Computed values

With WC, we obtain for Zn₂LiRu (Fm-3m) a volume of 13 Å3/atom.
With HSE, we obtain for SnZnCo₂ (I4/mmm) (remark: doubtful) a volume of 15 Å3/atom.
With BEEF-vdW, we obtain for Cd₄Zn₂SeTe₅ (P3m1) (biaxially strained by +1.5% in the (0001) plane) a volume of 34 Å3/atom.
With r²SCAN+SOC, we obtain for InB3N2As2 (P3m1) a volume of 12 Å3/atom.
With BLYP, we obtain for SnLa₃O (Pm-3m) a volume of 28 Å3/atom.
Calculations on PdCoSi (F-43m) with PET-OMat-S (machine-learned potential) yield a volume of 14 Å3/atom.
Calculations on MgTe (magnesium telluride) (P4₂/mnm) (at 4 GPa) with HSE yield a volume of 24 Å3/atom. In experiments on MgTe (P63mc) at ambient pressure, the volume is 33.00 Å³/atom (diffraction).
With GGA-PBEsol, we obtain for SnZnSc (Cmcm) a volume of 19 Å3/atom.